Computed values

At the HSE12s level, SrMgTaPt2 in I-4m2 shows a lowest ω_opt(Γ) (< 0 if imaginary) of 99.11 cm^-1.
According to r2SCAN, Ni2CuAl in I4/mmm has a bulk resistivity at room temperature of 4.2 μΩ-cm.
According to vdW-DF3-opt2, Ge2As2O in Cmc2_1 has a hole effective mass (harmonic mean over directions) of 0.336 m_0.
According to r2SCAN, Sr2CuZn in R3m (ε_[11-20] = +3.6%, uniaxial) has an atomic volume of 33.1 Å3/atom.
According to PBEsol, SnHf2SiO8 in C2/m (remark: doubtful: two programs disagree under PBEsol; without LO-TO splitting) has a maximum zone-center phonon frequency (no LO-TO splitting) of 806 cm^-1.
At the HSE06 level, HfVW in P4/nmm shows a calculated band gap of 0.00 eV.
According to PBEsol, Sr3S2Se in P-3m1 has an elastic tensor component C13 of 34.11 GPa, an elastic tensor component C33 of 83.03 GPa, an elastic tensor component C44 of 41.39 GPa, a polycrystalline Poisson's ratio ν (Hill average) of 0.234, a polycrystalline longitudinal elastic wave velocity v_l of 4.805 km s⁻¹ and a transverse sound velocity v_t of the polycrystalline aggregate of 2.833 km s⁻¹.
At the HSE06 level, Sc3Zr in Cmmm shows an electronic DOS in a window of about ±0.2 eV centered on the Fermi energy of 1.272 states/eV per atom and a Fermi velocity averaged over the Fermi surface of 2.508 10⁵ m/s.
At the PET-MAD-S 1.6 (machine-learned potential) level, Cd4SnSe5 in I4/mmm (ε_[110] = +2%, uniaxial) shows an E(ε) − E(0) of 2.353 meV atom⁻¹ and a σ (uniaxial, tension positive) of 1.579 GPa.
At the PBEsol level, SrGeN2 in I-42d shows a direction-averaged n(0) of 2.408 and a refractive index difference n_e − n_o of -0.117.
According to PBEsol, HgZn3Te4 in Amm2 has an atomic volume of 29.5 Å3/atom.
According to HSE06, Ca2IrZn6 in P-3m1 (remark: doubtful) has an electronic DOS in a window of about ±0.2 eV centered on the Fermi energy of 0.281 states/eV per atom.
According to PET-OMAD-S+D3(BJ) (machine-learned potential), alpha-PbO2 (ε_[100] = -1%, uniaxial) (remark: without LO-TO splitting) has a maximum zone-center phonon frequency (no LO-TO splitting) of 603 cm^-1. Experiment gives unstrained PbO2 (P42/mnm) a highest zone-centre phonon of 653 cm⁻¹ (Raman).
At the LDA level, Y3IrNi2Al3 in P-62m (remark: doubtful: it includes the strain energy of another functional's geometry) shows a ΔH_f of -0.69 eV/atom.
At the LDA level, BaSrAsBr in R3m (remark: doubtful) shows a hole effective mass (harmonic mean over directions) of 1.426 m_0.
According to LDA, Co7Ge in Fm-3m has an electronic DOS in a window of about ±0.2 eV centered on the Fermi energy of 1.711 states/eV per atom, a largest single-site spin moment (m_max) of 0.001 Bohr magnetons and a spin polarization P close to the Fermi level of -61.74 %.